First-principles data

Formula  Space group  Case  Functional  Remark  Result  experiment
Rh2Ag3  No. 166  at 4 GPa  r2SCAN  -  volume per atom 15.4 Å³ per atom  -
Pb2CdSnS4  R-3m  on the lattice of Pb2CdSnSe4  HISS  -  calculated Eg (direct) 1.239 eV  -
Co2B (dicobalt boride)  No. 70  no spin  PBEsol  -  volume per atom 8.3 Å³ per atom  Co2B (I4/mcm): volume 8.85 Å³/atom (diffraction)
Sn4GeSiC2  No. 6  at 4 GPa  HSE06  -  calculated band gap 0.00 eV  -
Rh3IrAl4  No. 123  +1% biaxial strain in the (110) plane  CHGNet 0.3.0 (machine-learned potential)  -  volume per atom 13.8 Å³ per atom  -
Ti5Au7  No. 12  -  PBEsol  -  volume per atom 16.2 Å³ per atom  -
GaAl7As8  No. 25  -  HSE06  doubtful: it includes the strain energy of another functional's geometry  formation energy per atom -0.62 eV atom⁻¹  -
CaIrAl4Si2  No. 123  +2.4% shear strain between [100] and [001]  HSE06  -  DOS near EF (about ±0.2 eV) 0.141 states/eV per atom  -